- hexagonal CsCdBr₃: r2SCAN+rVV10 V/N 33.6 Å³/atom [lab value: CsCdBr3 (P63mc): volume = 34.87 Å³/atom (293 K, diffraction)]
- Ba₂VWO₆ [Fm-3m, No. 225]: r2SCAN+rVV10 V/N 13.0 Å³/atom
- K₃Ag₂O₄ [C2/m, No. 12]: HSE06 V/N 20.1 Å³/atom
- Mg₃Pt₅O₁₂ [Pmmm, No. 47], non-spin-polarized: r²SCAN V/N 11.2 Å³/atom